tetragonal CaBaZr2O6 (space group P4/mmm, No. 123) by HSE06@PBE -> calculated bandgap energy 5.1 eV
trigonal Tl4V2O7 (space group P-3m1, No. 164), +1% uniaxial strain along [1-100] by PW91 -> calculated bandgap energy 2.6 eV
GaAlO3 (space group R3c) by DFT (PBE) -> calculated bandgap energy 3.6 eV [experimental value: GaAlO3 (alloy, R-3c): band gap 6.45 eV (film, XPS energy-loss onset)]
AgSnF6 (space group P-1), +3% biaxial strain in the (001) plane, other dimensions held by DFT (PBEsol) -> calculated bandgap energy 0.0 eV
orthorhombic ordered Ge1.5Si1.5N4 (space group Imm2, No. 44), -2% biaxial strain in the (001) plane by HSE06@PBE -> calculated bandgap energy 3.3 eV
orthorhombic LuSi (space group Cmcm, No. 63) by DFT (PBEsol) -> calculated bandgap energy 0.0 eV [experimental value: band gap 0 eV (metallic, no gap)]
monoclinic ordered TiSi0.75Ge0.25 (space group P2/m, No. 10), +0.75% uniaxial strain along [100] by DFT (PBE) -> calculated bandgap energy 0.0 eV
orthorhombic MgPd3 (space group Cmmm, No. 65), -3.6% uniaxial strain along [001] by vdW-DF-C09 -> calculated bandgap energy 0.0 eV
orthorhombic AgCuO (space group Cmme, No. 67) by HSE06 hybrid DFT -> calculated bandgap energy 1.6 eV
monoclinic WPtSe4 (space group P2/m, No. 10) by HSEsol -> calculated bandgap energy 0.0 eV
chalcopyrite ZnGeP2 (space group I-42d), -3% biaxial strain in the (001) plane, other dimensions held by DFT (PBE) -> calculated bandgap energy 1.1 eV [experimental value: unstrained ZnGeP2 (I-42d): band gap 2.0 eV (single crystal, absorption edge and electroreflectance)]
orthorhombic Nb2O5 (space group Pmmn, No. 59) by DFT (PBE) -> calculated bandgap energy 2.3 eV [experimental value: Nb2O5 (amorphous): band gap 3.4 eV]